Simulation summary

r2SCAN+D3(BJ)-ATM predicts that FrCs3Br4 [Cmmm] (-2.25% biaxial strain in the (010) plane) (remark: without LO-TO splitting) has a highest zone-center phonon frequency of 93 cm⁻¹. r2SCAN meta-GGA predicts that MgFeNi2C [P4/mmm] (-1.5% uniaxial strain along [100], other dimensions held) (remark: doubtful; without LO-TO splitting) has a highest zone-center phonon frequency of 634 cm⁻¹. In the lab, MgV2O6 (C2/m) shows a highest zone-centre phonon of 922 cm⁻¹ (monoclinic brannerite-type, powder, 300 K, Raman). DFT (PBEsol) gives monoclinic MgV2O6 [C2/m] (remark: without LO-TO splitting) a highest zone-center phonon frequency of 1009 cm⁻¹. DFT (PBEsol) predicts that orthorhombic Sc2AlN3 [Pmmn] (remark: without LO-TO splitting) has a highest zone-center phonon frequency of 710 cm⁻¹. Experimentally, CaZrF6 (Fm-3m) has a highest zone-centre phonon of 637 cm⁻¹ (powder, 295 K, micro-Raman). DFT (PBEsol) gives CaZrF6 [R-3] (remark: without LO-TO splitting) a highest zone-center phonon frequency of 621 cm⁻¹. DFT (PBEsol) gives TiTa2Nb3 [P4/mmm] (-3% uniaxial strain along [110]) (remark: without LO-TO splitting) a highest zone-center phonon frequency of 215 cm⁻¹. PET-MAD-S 1.6+D3(BJ) (machine-learned potential) gives rhombohedral Sn3GeSi6 [R3m] (strained +1.12% in shear between [0001] and [11-20]) (remark: without LO-TO splitting) a highest zone-center phonon frequency of 469 cm⁻¹. HSE06 hybrid DFT predicts that AuGaS2 [I-42d] (remark: without LO-TO splitting) has a highest zone-center phonon frequency of 359 cm⁻¹. DFT-LDA gives tetragonal PbSiAs2 [I-42d] (remark: without LO-TO splitting) a highest zone-center phonon frequency of 405 cm⁻¹. HSE06 hybrid DFT gives rhombohedral NiSnF6 [R-3] (remark: without LO-TO splitting) a highest zone-center phonon frequency of 635 cm⁻¹. DFT-LDA gives trigonal Sr3As2 [P-3m1] (remark: without LO-TO splitting) a highest zone-center phonon frequency of 165 cm⁻¹. As measured, unstrained LiIO3 (P63) has a highest zone-centre phonon of 848 cm⁻¹ (single crystal, E1 polar mode, Raman). PET-OMAD-S+D3(BJ) (machine-learned potential) predicts that alpha-LiIO3 ((0001)-plane biaxial strain: +1.6%, cell clamped out of plane) (remark: without LO-TO splitting) has a highest zone-center phonon frequency of 729 cm⁻¹. r2SCAN meta-GGA gives monoclinic K2TlInBr4 [P2/m] (remark: without LO-TO splitting) a highest zone-center phonon frequency of 129 cm⁻¹. PET-MAD-S 1.6 (machine-learned potential) predicts that monoclinic Ga4Al [C2/m] (remark: without LO-TO splitting) has a highest zone-center phonon frequency of 184 cm⁻¹. PET-MAD-S 1.6 (machine-learned potential) gives orthorhombic FrAg4Br5 [Immm] (remark: without LO-TO splitting) a highest zone-center phonon frequency of 152 cm⁻¹. DFT (PBEsol) gives tetragonal BaMgBiF [P4/nmm] (under biaxial strain of +1% in the (001) plane) (remark: without LO-TO splitting) a highest zone-center phonon frequency of 263 cm⁻¹. HSE06 hybrid DFT predicts that tetragonal Mn2InGe [P4/mmm] (remark: doubtful: it relaxed to a cell whose proportions differ from the given one's by over 8%; without LO-TO splitting) has a highest zone-center phonon frequency of 176 cm⁻¹. When unstrained AgGaS2 (I-42d) is measured, the highest zone-centre phonon is 368 cm⁻¹ (a transverse E mode). WC predicts that chalcopyrite AgGaS2 [I-42d] ([001] axis strained uniaxially by -1.5%) (remark: without LO-TO splitting) has a highest zone-center phonon frequency of 358 cm⁻¹. DFT (PBEsol) gives tetragonal MgCd2S3 [I-4m2] ([001] axis strained uniaxially by +0.5%) (remark: without LO-TO splitting) a highest zone-center phonon frequency of 348 cm⁻¹. Measurements on Ga3P2Sb (alloy, F-43m) find a highest zone-centre phonon of 335 cm⁻¹ (film, Raman scattering). r2SCAN meta-GGA gives tetragonal Ga3P2Sb [P-4m2] (remark: without LO-TO splitting) a highest zone-center phonon frequency of 363 cm⁻¹. DFT (PBEsol) gives orthorhombic Al5PAs2Sb2 [Imm2] (remark: without LO-TO splitting) a highest zone-center phonon frequency of 414 cm⁻¹. DFT-LDA gives tetragonal LaSeF (remark: without LO-TO splitting) a highest zone-center phonon frequency of 304 cm⁻¹. HSE06 hybrid DFT predicts that cubic MgPtSn [F-43m] (remark: without LO-TO splitting) has a highest zone-center phonon frequency of 240 cm⁻¹. MACE-MPA-0 (machine-learned potential) gives hexagonal BaHOI [P63mc] (remark: without LO-TO splitting) a highest zone-center phonon frequency of 3606 cm⁻¹.